Simulation summary

## monoclinic MoSnSe₄ (#8), at a pressure of 4 GPa
rev-vdW-DF2 results
atomic volume: 22 Å3/atom

## In2W3O12 (Pbcn), -1.5% biaxial strain in the (001) plane
PET-OMAD-S (machine-learned potential) results
atomic volume: 19 Å3/atom
measured: unstrained In2W3O12 (Pbcn): volume = 18.38 Å³/atom (diffraction)